DFT results

According to rVV10, carbon tetrafluoride (C2/c) (remark: doubtful) has a directionally averaged hole effective mass (harmonic mean) of 7.859 mₑ.
According to r2SCAN+rVV10, SbScO3 (R3m) (remark: doubtful) has a directionally averaged hole effective mass (harmonic mean) of 1.724 mₑ.
At the DFT (PBEsol) level, silica (P6₂22) (ε_[0001] = +1.6%, uniaxial) (remark: doubtful) shows a directionally averaged hole effective mass (harmonic mean) of 2.525 mₑ.
According to DFT-LDA, C₆H₈I₄Hg₂N₂ (P1̄) (remark: doubtful) has a directionally averaged hole effective mass (harmonic mean) of 1.386 mₑ.
At the DFT (PBEsol) level, LiBiOSe (P4/nmm) (remark: doubtful) shows a directionally averaged hole effective mass (harmonic mean) of 0.714 mₑ.
According to r2SCAN+rVV10, 2H-tungsten diselenide (applied [11̄00]–[112̄0] shear of +1.12%) has a directionally averaged hole effective mass (harmonic mean) of 0.828 mₑ, a median optical transition energy of 4.358 eV, a strain energy of 0.644 meV/atom and a shearing stress (τ) of 0.890 GPa. Measurements on WSe2 (1H monolayer, P63/mmc) find a hole mass of 0.42 m_e (monolayer, doped, scanning SET compressibility).
At the r2SCAN meta-GGA level, Be₃HgZn₃S₇ (R3m) shows a directionally averaged hole effective mass (harmonic mean) of 0.787 mₑ.
At the DFT-LDA level, silicon carbide (P3m1) (biaxially strained by -1% in the (112̄0) plane) shows a directionally averaged hole effective mass (harmonic mean) of 0.591 mₑ. Measurements on SiC (6H, P63mc) find a hole mass of 1 m_e (p-type, Hall measurements).
According to r2SCAN+D4, C₄H₃BrN₂ (P2₁/c) (at 1 GPa) has a directionally averaged hole effective mass (harmonic mean) of 1.639 mₑ.
According to DFT (PBEsol), SrMoS₄ (I4₁/amd) (+4.5% (001) biaxial strain, out-of-plane dimension fixed) has a directionally averaged hole effective mass (harmonic mean) of 1.952 mₑ, a strain energy of 16.14 meV/atom and a mean in-plane normal stress in the tension-positive convention of 1.844 GPa.
According to TASK, CIN (R3m) (remark: doubtful) has a directionally averaged hole effective mass (harmonic mean) of 2.297 mₑ.
At the MS-PBEl level, FeC₄O₄ (Ibam) (ε_[100] = -1%, uniaxial) shows a directionally averaged hole effective mass (harmonic mean) of 3.423 mₑ.
At the DFT (PBEsol) level, Li₄MgP₂ (R3̄m) shows a directionally averaged hole effective mass (harmonic mean) of 0.784 mₑ.
According to r2SCAN+D4, C7H7NO2S4 (P21/c) (at 3 GPa) (remark: doubtful) has a directionally averaged hole effective mass (harmonic mean) of 4.219 mₑ.
According to SCAN, KLaSn₂O₆ (P4/mmm) (uniaxial ε_[100] = +2.4%, ε_⊥ = 0) (remark: doubtful) has a directionally averaged hole effective mass (harmonic mean) of 1.858 mₑ.
According to DFT (PBEsol), KNaSrCaCl6 (R3) (remark: doubtful) has a directionally averaged hole effective mass (harmonic mean) of 1.478 mₑ.